Calculated properties

hybrid DFT (HSE06) gives monoclinic GaSc2Y3N6 [No. 12] (constrained to the Y3Sc2InN6 lattice) a computed energy gap of 1.5 eV. hybrid DFT (HSE06) gives monoclinic Ge2BiAsTe5 [No. 8] (remark: doubtful) a computed energy gap of 0.2 eV. hybrid DFT (HSE06) predicts that rhombohedral TiBaS3 [No. 167] has a computed energy gap of 0.7 eV. Experimentally, TiBaS3 (hexagonal, P63cm) has a band gap of 0.3 eV (approximate value). revPBE0 gives rhombohedral GaS [No. 166] a computed energy gap of 3.1 eV. As measured, GaS (3-layer polytype, R-3m) has a band gap of 2.55 eV (film, room-temperature photoluminescence).